PBE+D3(BJ) run on ZnCd3Te4 (Pm-3m) (remark: doubtful: it includes the strain energy of another functional's geometry) finished: formation energy referenced to the Fm-3m phases of CdTe and ZnTe = 24.33 meV per atom
HSE03 run on In2NP(11-20) surface (P3m1), 7.8 Å thick film finished: calculated VBM–CBM gap = 1.04 eV
DFT-PBEsol run on In2SiS (R3m), In_{Si}[0], simulation box of 28 atoms finished: D(E) averaged from about 0.4 eV below to about 0.4 eV above EF = 0.243 states/eV per atom
DFT-PBEsol run on HfTiSi4 (F222) finished: D(E) averaged from about 0.2 eV below to about 0.2 eV above EF = 0.340 states/eV per atom
PET-OMat-S (machine-learned potential) run on NiMoP2 (P63/mmc), Ni_{Mo}[0], relative to the pure elements, supercell of 32 atoms finished: formation energy = 1.75 eV
PBE+D3(BJ) run on zinc blende AlN(110) surface, 6.2 Å thick film finished: electron affinity (EA) = 3.31 eV; vs measured: AlN (wurtzite, P63mc): electron affinity = 1.9 eV (298 K)
rev-vdW-DF2 run on Ga2TeSe (P63mc), Vac_{Se}[0], relative to the pure elements, supercell of 32 atoms finished: formation energy = 2.91 eV
HSE06@PBE run on CuPt-type InGaP2 finished: calculated VBM–CBM gap = 1.24 eV; vs measured: band gap = 1.8 eV (spontaneously ordered sample, approximate value)
DFT-PBE run on SnGeSi(100) surface (Ima2), hydrogen-terminated film, 4.1 Å thick finished: electron affinity (EA) = 3.09 eV
SevenNet-0 (machine-learned potential) run on LaY3Al4O12 (Im-3m) finished: ω_max(Γ) of the simulation cell = 788.5 1/cm
DFT-r2SCAN run on TiNbC2(110) surface (P4/mmm), 11.0 Å thick film finished: E_surf = 1.60 J/m2
DFT-r2SCAN run on Cs2PdF6(110) surface (Fm-3m), 12.6 Å thick film (remark: doubtful: it includes the strain energy of another functional's geometry) finished: E_surf = 0.15 J/m2
DFT-r2SCAN run on Ti3NbAl2C2 (P3m1), Vac_{Al}[0] (next to 6 Al, 3 Nb and 3 Ti), simulation box of 32 atoms finished: D(E) averaged from about 0.4 eV below to about 0.4 eV above EF = 0.437 states/eV per atom
BLYP run on BC8 Ge(110) surface, hydrogen-terminated film, 4.9 Å thick finished: electron affinity (EA) = 3.26 eV
DFT-HSE06 run on AgCuS(010) surface (Cmcm), 13.5 Å thick film finished: calculated min. direct gap = 1.707 eV; vs measured: bulk AgCuS (room-temperature orthorhombic (beta), Cmc21): band gap = 0.9 eV (optical diffuse reflectance)
DFT-PBEsol run on Sc3Al2N5 (C2/m) finished: lattice parameter along the a axis = 10.09 Å, unit-cell parameter b = 3.048 Å, lattice constant c = 7.494 Å, theoretical density = 4.253 g/cc, avg. NN distance rNN = 2.114 Å, interaxial angle β in the conventional cell = 118.7 degrees
DFT-PBEsol run on alpha-quartz SiO2(0001) surface (P3221), 5.5 Å thick film finished: ionization potential (IP) = 8.25 eV; vs measured: SiO2 (amorphous): ionisation energy = 9.4 eV
DFT (LDA) run on rock salt MgO(110) surface, 8.9 Å thick film finished: electron affinity (EA) = 2.50 eV; vs measured: MgO (Fm-3m): electron affinity = 1 eV
DFT-PBE run on MnAlO3 (P-1), N_{O} (site 2 of 3), 1/18 substitution finished: calculated widest DOS gap near the Fermi level EF = 0.661 eV, calculated occupied-unoccupied gap = 0.661 eV
DFT-PBEsol run on Zn5SSe2Te2(11-20) surface (R3m), 6.1 Å thick film finished: electron affinity (EA) = 3.74 eV
DFT-r2SCAN run on Cd3Se2S (Cmc21) finished: lattice parameter along the a axis = 12.86 Å, unit-cell parameter b = 7.417 Å, lattice constant c = 6.978 Å, theoretical density = 5.264 g/cc, avg. NN distance rNN = 2.585 Å, shortest interatomic distance d_min = 2.550 Å
r²SCAN+rVV10 run on zircon-type YPO4 finished: V/N = 11.9 Å3/atom; vs measured: volume = 11.90 Å³/atom (diffraction)
PBE+D3 run on CsKTe3(110) surface (Cmc21), 6.9 Å thick film finished: ionization potential (IP) = 4.29 eV
DFT-PBEsol run on Ag5Pb2O6 (P-31m), Vac_{Pb}[0], relative to the pure elements, supercell of 26 atoms finished: formation energy = 5.36 eV
DFT (LDA) run on CaCu2Si2(100) surface (I4/mmm), 6.1 Å thick film finished: E_vac − EF = 4.34 eV
DFT-PBEsol run on MoB (C2/c), W_{Mo}, 1/14 substitution finished: ΔE_sub = 0.23 eV
DFT-PBEsol run on zinc blende InSb(110) surface, 9.2 Å thick film finished: E_surf = 0.43 J/m2
DFT-PBEsol run on V6GaGe (Pm-3), Ga_{Ge}[0], relative to the pure elements, supercell of 32 atoms finished: formation energy = 0.75 eV
PET-MAD-S 1.6+D3(BJ) (machine-learned potential) run on CsRbH2 (R-3m), neutral Rb-on-Cs antisite, 28-atom cell, from the pure elements finished: formation energy = 0.02 eV
DFT-PBEsol run on Si2CGe (Pmm2) finished: D(E) averaged from about 0.4 eV below to about 0.4 eV above EF = 0.136 states/eV per atom
DFT-r2SCAN run on Zn2Sn2As3P (C2) finished: calculated VBM–CBM gap = 0.53 eV
DFT-PBEsol run on MoRuCoPtSi8 (P2/m) finished: D(E) averaged from about 0.4 eV below to about 0.4 eV above EF = 0.396 states/eV per atom